DFT results

GGA-PBE gives K2TaNbO6 [Amm2] (+1.5% biaxial strain in the (001) plane, other dimensions held) a calculated direct band gap of 1.858 eV. GGA-PBEsol gives orthorhombic potassium palladium oxide K2PdO2 [Immm, #71] a calculated direct band gap of 1.444 eV. LDA (VWN) gives cubic barium lead fluoride Ba3PbF8 [Pm-3m, #221] a calculated direct band gap of 5.570 eV. r2SCAN+rVV10 predicts that anatase titanium dioxide [I41/amd, #141] (under 6 GPa) has a calculated direct band gap of 2.920 eV. In the lab, TiO2 (anatase, I41/amd) at ambient pressure shows a smallest direct gap of 3.5 eV. GGA-PBEsol predicts that orthorhombic RbYOSe [Pmm2, #25] has a calculated direct band gap of 0.758 eV. LDA predicts that rhombohedral lithium bismuthate [R-3c, #167] has a calculated direct band gap of 0.861 eV. Measurements on LiBiO3 (Pccn) find an optical gap of 1.63 eV (diffuse reflectance). HSE06@PBE predicts that CsReS4 [I41/amd] has a calculated direct band gap of 1.789 eV. GW (G0W0 from LDA) predicts that w-aluminum nitride (+0.8% uniaxial deformation along [11-20]) has a calculated direct band gap of 5.784 eV. Experimentally, unstrained AlN (P63mc) has a band gap of 6.1 eV (direct). HSE06@PBE gives cubic rubidium fluorosilicate [Fm-3m, #225] (uniaxial strain ∥ [111]: +1%, transverse dimensions constant) a calculated direct band gap of 9.518 eV. GLLB-SC predicts that rhombohedral K2ClBr [R-3m, #166] (+3% uniaxial deformation along [11-20]) has a calculated direct band gap of 8.733 eV. r²SCAN gives monoclinic cadmium zinc oxide CdZnO2 [Cm, #8] (-1.5% isotropic strain within the (001) plane) a calculated direct band gap of 0.407 eV. r²SCAN predicts that rhombohedral lanthanum silver oxide LaAgO2 [R-3m, #166] (under 10 GPa) has a calculated direct band gap of 3.333 eV. vdW-DF-cx predicts that tetragonal zinc tin oxide ZnSnO2 [P4/nmm, #129] has a calculated direct band gap of 1.182 eV. LDA predicts that monoclinic gallium aluminum arsenide GaAl3As4 [Cm, #8] (+4.5% [001]/[010] shear strain) has a calculated direct band gap of 0.856 eV. In experiments on unstrained Ga0.25Al0.75As (alloy, F-43m), the smallest direct gap is 2.42 eV (300 K, Schottky barrier photoresponse). rev-vdW-DF2 gives orthorhombic Ge4SSe3 [Pmm2, #25] (under 3 GPa) a calculated direct band gap of 0.616 eV. HSE06@PBE predicts that monoclinic K2BiCPO7 [P21/m, #11] (uniaxial strain ∥ [100]: +4.5%, transverse dimensions constant) has a calculated direct band gap of 5.419 eV. HSE06@PBE predicts that trigonal CsBMo2O8 [P-3m1, #164] has a calculated direct band gap of 5.201 eV. GGA-PBE gives monoclinic indium germanate (-0.8% uniaxial deformation along [100]) a calculated direct band gap of 1.857 eV. Experimentally, unstrained In2Ge2O7 (C2/m) has a band gap of 4.43 eV. HSE gives GaAl2Sb2As [P3m1] a calculated direct band gap of 0.649 eV. LDA (VWN) gives trigonal lead(II) bromide [P-3m1, #164] a calculated direct band gap of 2.222 eV. As measured, PbBr2 (Pnma) has a band gap of 4.1 eV (8 K, two-photon excitation spectroscopy). GGA-PBE predicts that TlGaTe2 [I4/mcm] (-4.5% uniaxial strain along [001]) has a calculated direct band gap of 0.451 eV. PBEsol+D3(BJ) gives 1T-SnSSe (+0.5% isotropic strain within the (0001) plane) a calculated direct band gap of 0.972 eV. LDA gives trigonal calcium cadmium zinc sulfide CaCd3Zn2S6 [P3m1, #156] a calculated direct band gap of 1.232 eV. optB88-vdW predicts that trigonal Al4Se3S [P3m1, #156] (in the unit cell of Ga4Se3S) has a calculated direct band gap of 1.670 eV. HSE06@PBE gives wurtzite aluminum arsenide (uniaxial strain ∥ [11-20]: -3.6%, transverse dimensions constant) a calculated direct band gap of 2.590 eV. In the lab, unstrained AlAs (F-43m) shows a smallest direct gap of 3.13 eV. GGA-PBE predicts that theta-aluminum oxide (+1.5% isotropic strain within the (001) plane) has a calculated direct band gap of 4.500 eV. In the lab, unstrained Al2O3 (R-3c) shows a band gap of 8.8 eV. HSE06@PBE predicts that tetragonal Zn2Ge3Sn3O8 [P4mm, #99] has a calculated direct band gap of 1.796 eV. B3LYP gives Cd2SnGeO6 [R3] a calculated direct band gap of 2.567 eV. GGA-PBE predicts that tetragonal sodium silver oxide NaAgO [I4/mmm, #139] (uniaxial strain ∥ [001]: +2%, transverse dimensions constant) has a calculated direct band gap of 1.379 eV. HSE06@PBE predicts that trigonal tin nitride [P31c, #159] has a calculated direct band gap of 1.432 eV. When Sn3N4 (γ, spinel, Fd-3m) is measured, the band gap is 1.55 eV. HSE06@PBE gives rhombohedral Mg6Sb3As [R-3m, #166] (under 2 GPa) a calculated direct band gap of 0.833 eV. LDA gives cubic cesium potassium oxide CsKO [F-43m, #216] (-0.8% isotropic strain within the (111) plane) a calculated direct band gap of 2.442 eV.